Within PBEsol+D3, InGaS3 in Cmc21 (-1.2% (010) biaxial strain) is found to have a calculated smallest direct gap of 2.033 eV. As measured, unstrained InGaS3 (P61) has a band gap of 2.73 eV (imaging spectroscopic ellipsometry).
Pt3Au8 in C2/m was studied in LAK, where its density of states within about 0.4 eV of the Fermi level equals 0.297 states/eV per atom.
LaAg6Si2 in P4/mmm was studied in PET-OMAD-S (machine-learned potential), where its volume equals 18.0 Å³/atom.
SiC2N4 in Pn-3m was studied in HSE06+BSE, where its binding energy of the lowest direct exciton equals 2.045 eV, its energy of the lowest bright exciton equals 4.236 eV and its refractive index at 589 nm with excitons equals 1.736.
Within PBEsol+DMFT, TaCo in Pm-3m (-1% (001) biaxial strain) (remark: not the ground state) is found to have a largest lasting moment of a d shell in the paramagnet of 0.680 μB, a largest instantaneous moment of a d shell of 1.546 μB and a mass enhancement of the quasiparticles of 1.890.
Within DFT (LDA), VFeNi2 in P4/mmm (+1% (001) biaxial strain) (remark: doubtful) is found to have a net moment of 0.22 μB/atom.
Within DD-RSH-CAM, C14H8S6 in P21/c (at 1 GPa) is found to have a calculated band gap of 2.33 eV.
Within rVV10, C3H5N3O8 in Cmc21 (-0.5% (001) biaxial strain) (remark: doubtful) is found to have a mean electron mass of 6.50 m_e.
ZnTiO3 in I4/mcm was studied in HSE06+BSE, where its refractive index at 589 nm with excitons equals 2.673.
Within HSEsol, LiVC2O6 in R-3 is found to have a net moment of 0.20 μB/atom.
Within DFT-PBEsol, TaWMo2C4 in P3m1 is found to have a volume of 10.5 Å³/atom.
FeTi2Si2 in Immm (+1.5% shear strain between [001] and [010]) was studied in DFT-HSE06, where its density of states within about 0.2 eV of the Fermi level equals 0.496 states/eV per atom, its energy relative to the unstrained cell equals 1.159 meV/atom and its shear stress equals 1.840 GPa.
Within r2SCAN+rVV10, Ge3Sc2Se3Te3 in R3m (+2.4% (0001) biaxial strain) is found to have a volume of 27.3 Å³/atom.
Within DFT-HSE06, GeSi2 in P-3m1 (+2.4% biaxial strain in the (0001) plane) is found to have a calculated band gap of 0.75 eV.
Ba3IrO6 in C2/m (+2.4% (010) biaxial strain) was studied in mBEEF, where its net moment equals 0.30 μB/atom.
Within DFT-r2SCAN, Cs2KSnOF5 in I4mm is found to have a shear modulus (Hill average) of 18.56 GPa, a Young's modulus (Hill average) of 47.42 GPa, an elastic constant C11 of 59.64 GPa, an elastic constant C12 of 32.50 GPa and an elastic constant C13 of 18.91 GPa.